hexagonal BaPt4Cu [P-6m2, No. 187] | r²SCAN | modulus of rigidity (G) 62 GPa | elastic modulus (E) 163 GPa
tetragonal CsGaTe2 [I-42d, No. 122] | r2SCAN+rVV10 | volume 38.6 Å3/atom; vs lab value: CsGaTe2 (C2/c): volume 38.40 Å³/atom (diffraction)
trigonal La4Bi2Te3 [P-3m1, No. 164] | r2SCAN+D4 | B_0 27 GPa
tetragonal Li2CdSe2 [P4_2/nmc, No. 137] | HSE06 | calculated minimum direct band gap 2.48 eV | calculated SOC-corrected band gap 2.34 eV
orthorhombic CdAl2SiP4 [Pmn2_1, No. 31], neutral cadmium vacancy defect | r²SCAN | total magnetic moment change ΔM upon vacancy formation 2 μ_B
orthorhombic Hf2Cu2Ga3 [Cmcm, No. 63], (041)-oriented surface | r²SCAN | E_vac − E_F 3.88 eV
cubic ReSi (rhenium monosilicide) [P2_13, No. 198] | r²SCAN | volume 13.6 Å3/atom; vs lab value: volume 13.61 Å³/atom (diffraction)
ZnSn2Se5 [P-1] | HSE06 | calculated minimum direct band gap 0.91 eV | calculated SOC-corrected band gap 0.91 eV